Calculated properties

We ran SCC-DFTB (tight binding) on hcp Ag (space group P63/mmc, no. 194) (+0.75% biaxial strain parallel to (0001)) and found that its V/N is 19.4 Å3/atom. When unstrained Ag (P63/mmc) is measured, the volume is 17.81 Å³/atom (diffraction). We ran rigid-ion Morse (force field) on Ti3Sr2BaO9 (space group Cmmm, no. 65) (+2% biaxial strain parallel to (001)) and found that its V/N is 12.6 Å3/atom.